Calculated properties

* SrPbS2 (space group I41/amd, no. 141): DD-r2SCANH with spin-orbit coupling computed energy band gap 1.76 eV
* KSc2HfTaN5 (space group R3m, no. 160): DFT (r2SCAN) computed energy band gap 0.00 eV
* FeGe16Si6O44(PO4) (space group P1): hybrid DFT (HSE06) computed energy band gap 4.86 eV
* B3C17 (space group R-3, no. 148): hybrid DFT (HSE06) computed energy band gap 1.01 eV
* BeAu2O3(OH)F (space group Cmcm, no. 63): hybrid DFT (HSE06) computed energy band gap 3.12 eV
* GeSi3 (space group R-3m, no. 166): hybrid DFT (HSE06) computed energy band gap 0.96 eV
* Ge2WO2F6 (space group Pc, no. 7): r2SCAN+rVV10 computed energy band gap 3.38 eV
* Rb2Mg7Mo12O32 (space group P3m1): hybrid DFT (HSE06) computed energy band gap 0.00 eV
* TaSbO5 (space group Cc, no. 9): r2SCAN+rVV10 computed energy band gap 3.17 eV
* Ba24PbTh7S56 (space group Amm2, no. 38): hybrid DFT (HSE06) computed energy band gap 0.05 eV
* KSbTe2 (space group Fd-3m): hybrid DFT (HSE06) computed energy band gap 1.37 eV
* Ag3TaS4 (space group P-43m, no. 215): hybrid DFT (HSE06) computed energy band gap 2.71 eV
* Ca2MgSn2S5 (space group R-3m): DD-RSH-CAM with spin-orbit coupling computed energy band gap 1.91 eV
* NaAcMg4Zn12N12 (space group R3, no. 146): HSEsol computed energy band gap 1.38 eV
* lithium aluminum nitride (space group Ia-3, no. 206): hybrid DFT (HSE06) computed energy band gap 4.15 eV; vs experiment: band gap = 4.4 eV (cubic)
* InAlP2 (space group Pna21): HSEsol computed energy band gap 2.44 eV; vs experiment: In0.5Al0.5P (zincblende random alloy, F-43m): smallest direct gap = 2.6 eV (film, low-temperature optical absorption)
* Sr2C3 (space group C2/m): hybrid DFT (HSE06) computed energy band gap 1.21 eV
* BiAlTeO6 (space group P312, no. 149): DD-RSH-CAM with spin-orbit coupling computed energy band gap 4.16 eV
* CsBa2W2ReO12 (space group P-1, no. 2): hybrid DFT (HSE06) computed energy band gap 4.80 eV
* LaZn3As3 (space group P63/mmc): G0W0 with spin-orbit coupling computed energy band gap 0.53 eV
* Ga4Sb3Se4 (space group P312, no. 149): hybrid DFT (HSE06) computed energy band gap 1.01 eV
* Mg3ZnO4 (space group P63mc, no. 186): hybrid DFT (HSE06) computed energy band gap 4.50 eV
* CaHfGeO5 (space group C2/c, no. 15): hybrid DFT (HSE06) computed energy band gap 5.62 eV
* Li4Ca2MgSi2N6 (space group C2/m): DFT (r2SCAN) computed energy band gap 3.80 eV